HSE predicts that Cl2O5Sr2Ti2 (space group #139) has a calculated least direct gap of 4.01 eV and a calculated band gap with spin-orbit coupling of 3.51 eV. r²SCAN gives AsBiCd2O6 (space group #36) a flatness of the equilibrium shape of 1.243 and a mean surface energy of the equilibrium shape of 0.66 J/m². r2SCAN+rVV10 gives AgGaSe4Sn (space group #82) an elongation of the equilibrium shape of 1.16, a flatness of the equilibrium shape of 1, a share of the equilibrium shape on its main form of face of 67 %, a mean surface energy of the equilibrium shape of 0.54 J/m², a formation energy of a 5 nm particle of -0.357 eV per atom and a sphericity of the equilibrium shape of 0.93. GGA-PBEsol gives Ca2Cu2Li (space group #65) a density of 3.10 g/cm³, an energy above competing phases of 23 meV/atom and a states at Fermi level of 0.59 per eV per atom. r²SCAN gives the (1 0 2) surface plane of BeGa2N4Si (space group #121) an ionization potential of 5.51 eV. HSE predicts that zircon-type tantalum orthoborate has a calculated least direct gap of 5.29 eV and a calculated band gap with spin-orbit coupling of 5.25 eV. r2SCAN+rVV10 gives Pb4S5Sn (space group #139) a density of 7.12 g/cm³, an energy above competing phases of 22 meV/atom and a cohesive energy of 3.75 eV/atom. GGA-PBEsol predicts that Cr3GeN (space group #113) has a volume of 10.8 Å³ per atom. In the lab, it shows a volume of 11.59 Å³/atom (diffraction). r²SCAN predicts that Te2ZnZr6 (space group #189) has a volume of 21.8 Å³ per atom. r²SCAN gives AgCdZr2 (space group #123) a bulk modulus of 93 GPa. r2SCANh predicts that KGe3As3 (space group Pnma) has a formation energy of -0.26 eV per atom. r²SCAN predicts that the (111) surface of La2Rh6P (space group Fm-3m) has a surface energy of 1.61 J/m². r²SCAN gives the (1 1 2) surface plane of Mo4NbSi3 (space group #140) a work function of 4.04 eV. HSEsol predicts that CdCs12Hg11Sb12Se36 (space group #8) has a net magnetic moment of 0.00 μB per atom. r2SCAN+rVV10 gives CaSiSr (space group #62) a volume of 29.9 Å³ per atom. Experimentally, CaSiSr (Pnma) has a volume of 30.63 Å³/atom (diffraction). r²SCAN predicts that MgO9Zr4 (space group #12) has a formation energy of -3.57 eV per atom. optB86b-vdW gives indium(II) sulfide (space group #194) a calculated band gap of 0.75 eV. When InS (β, orthorhombic, Pnnm) is measured, the band gap is 2.07 eV (indirect). G0W0 with spin-orbit coupling gives zinc aluminum selenide (space group #82) a calculated band gap of 3.85 eV. Measurements on it find a band gap of 3.5 eV (single crystal, 298 K). r2SCAN+rVV10 predicts that the (100) surface of β-PbO (space group Pbcm) has a semilocal electron affinity of 2.78 eV and a semilocal ionisation energy of 5.14 eV. r²SCAN predicts that Fe2CoPdPt4 (space group P4mm) has a volume of 14.1 Å³ per atom. r²SCAN predicts that the (20-21) surface plane of Cu2LaNi3 (space group #191) (without spin polarization) has a surface energy of 1.69 J/m². r²SCAN predicts that AlCuSm (space group #189) has a shear modulus of 37 GPa and a Young's modulus of 97 GPa. r2SCAN+U+rVV10 predicts that PdV2O6 (space group C2/c) has a bulk modulus of 60 GPa. DFT-LDA predicts that B2 ZnZr has a bulk modulus of 128 GPa. r²SCAN predicts that B3CoMo3 (space group #63) has an elongation of the equilibrium shape of 1.01, a flatness of the equilibrium shape of 1.01, a share of the equilibrium shape on its main form of face of 26 %, a mean surface energy of the equilibrium shape of 3.272 J/m², a formation energy of a 5 nm particle of -0.221 eV per atom and a sphericity of the equilibrium shape of 0.95. r²SCAN predicts that the (110) surface of Sr2Sc2O5 (space group Pbam) has a surface energy of 1.00 J/m². HSE gives In2O6W (space group #19) a calculated band gap of 4.21 eV. HSE06+D3 gives DyO4W (space group #13) (remark: 4f levels left out) a calculated band gap of 1.48 eV. r²SCAN predicts that B20-type rhodium monogermanide has a formation energy of -0.49 eV per atom. Experiment gives RhGe (Pnma) a formation enthalpy of -110 kJ/mol (by direct synthesis calorimetry). r²SCAN gives ordered Mg0.75Zn0.25S (space group #31) a binding energy of a hydrogen-like donor of 89.3 meV, an orbital radius of a hydrogen-like donor of 11.8 Å and a static permittivity that screens a point charge of 6.8. r²SCAN predicts that As3NaZn4 (space group #166) has a density of 5.23 g/cm³, an energy above competing phases of -16 meV/atom and a cohesive energy of 2.30 eV/atom. r2SCAN0 predicts that Ba7Al16SnO32 (space group P3) has a calculated band gap of 6.20 eV.